Simulation summary

With GGA-PBEsol, we obtain for a neutral Zn vacancy (site 2 of 3) in orthorhombic intermetallic MgPd6Zn5 (Cmmm) (cell size N_atoms = 36) a density of states within about 0.4 eV of the Fermi level of 0.230 states/eV per atom.
Calculations on trigonal dicobalt nitride (P-31m) with HSE yield a density of states within about 0.2 eV of the Fermi level of 0.569 states/eV per atom.
Calculations on orthorhombic HfTi2N (hafnium titanium nitride) (Cmmm) with r²SCAN yield an energy of formation of -1.13 eV per atom.
With HSE, we obtain for Ag substituting for Pt in VPt3 (Pm-3m) (1 in 24) a density of states within about 0.4 eV of the Fermi level of 0.458 states/eV per atom, a spin polarisation near the Fermi level of 25.20 %, a net spin moment of the cell of 12.04 μB and a largest spin moment on one atom of 1.901 μB.
Calculations on a neutral As vacancy (site 1 of 4) in tetragonal GaAl6As7 (gallium aluminum arsenide) (I-4m2) (28-atom cell, μ_i = μ_i(pure element)) with GGA-PBEsol yield a defect formation energy of 3.14 eV.
Calculations on a neutral O vacancy (site 1 of 2) in β-RbCO2 (32-atom cell, μ_i = μ_i(pure element)) with MACE-MPA-0 (machine-learned potential) yield a defect formation energy of 4.57 eV.
Calculations on the (110) surface of Mg2NF (I41/amd) (5.9 Å film) with HSE yield a computed band gap of 1.87 eV.
Calculations on triclinic SnSi3S4Te4 (P1) with r2SCAN+D3(BJ) yield a hole mass (harmonic mean over directions) of 1.418 m_e, a median energy of the optical transitions of 5.222 eV and an energy of mixing from SiSTe and SnSTe in the P21/c structure of 1.861 meV/atom.
With r2SCAN+rVV10, we obtain for the (110) surface plane of cubic intermetallic LaNiBi (F-43m) (t_film = 11.7 Å) an ionization potential of 3.49 eV.
Calculations on the (010) surface of CdZn3Te4 (Cm) (10.9 Å film) with HSE yield a mean distance to the nearest neighbour of 2.646 Å, a distance between the film's outermost nuclei of 9.459 Å and a shortest distance between two atoms of 2.588 Å.
With MS1, we obtain for MnRhAs (P63mc) a density of states within about 0.2 eV of the Fermi level of 0.379 states/eV per atom, a spin polarisation near the Fermi level of 20.75 % and a largest spin moment on one atom of 3.696 μB. Measurements on MnRhAs (P-62m) find an ordered moment of 3.55 μB (for Mn, roughly, at 6 K, by neutron diffraction).
Calculations on As at the Ge position in kesterite CZGeS (I-4) (1 out of 4) with HSE (remark: doubtful: it includes the strain energy of another functional's geometry) yield a substitution energy of 2.07 eV.
Calculations on Au at the Sc position (site 1 of 2) in rhombohedral Y3ScO6 (yttrium scandium oxide) (R-3) (1 out of 4) with r²SCAN yield a net spin moment of the cell of 2 μB and a largest spin moment on one atom of 0.897 μB.
With r²SCAN, we obtain for Co at the Ag position in monoclinic AgLaSeTe (P2_1/c) (25% Co substitution) a net spin moment of the cell of 2 μB and a largest spin moment on one atom of 1.888 μB.
With PBEsol+U, we obtain for the (11-20) surface plane of β-HCoO2 (t_film = 11.4 Å) (remark: doubtful: it includes the strain energy of another functional's geometry) a surface energy of 4.96 J/m².
Calculations on the (11-20) surface plane of hexagonal V2RhC (vanadium rhodium carbide) (P6_3/mmc) (t_film = 4.2 Å) with DFT-LDA (remark: doubtful: it includes the strain energy of another functional's geometry) yield a surface energy of 3.45 J/m².
With HISS, we obtain for a (110) film of SrCaMgP2 (about 8 Å thick (on the ordered crystal's own axes)) an electron affinity of 1.86 eV.
Calculations on Sr substituting for La in LaGa2Al2 (I4/mmm) (1 in 9) with HSE yield a density of states within about 0.4 eV of the Fermi level of 0.376 states/eV per atom.
With SCAN+rVV10, we obtain for the (110) surface plane of orthorhombic dipotassium peroxide (Cmce) (t_film = 4.8 Å) an ionization potential of 2.23 eV.
Calculations on the (101) surface plane of tetragonal VMo2B2 (vanadium molybdenum boride) (P4/mbm) (t_film = 9.6 Å) with GGA-PBEsol yield a density of states within about 0.2 eV of the Fermi level of 0.560 states/eV per atom.
Calculations on the (100) surface plane of monoclinic SrGeV2O8 (C2/m) (t_film = 4.2 Å) with PET-OMat-S (machine-learned potential) yield a surface energy of 1.52 J/m².
Calculations on the (100) surface plane of tetragonal UAsS (I4/mmm) (t_film = 5.7 Å) with GGA-PBEsol yield a surface energy of 1.27 J/m².
Calculations on W at the vanadium position in monoclinic calcium metavanadate (C2/c) (1 out of 8) with MS0 yield a net spin moment of the cell of 1.001 μB and a largest spin moment on one atom of 0.916 μB.
With SevenNet-0 (machine-learned potential), we obtain for the (11-20) surface plane of rhombohedral intermetallic PtPdNi2 (R3m) (t_film = 4.0 Å) a surface energy of 1.97 J/m².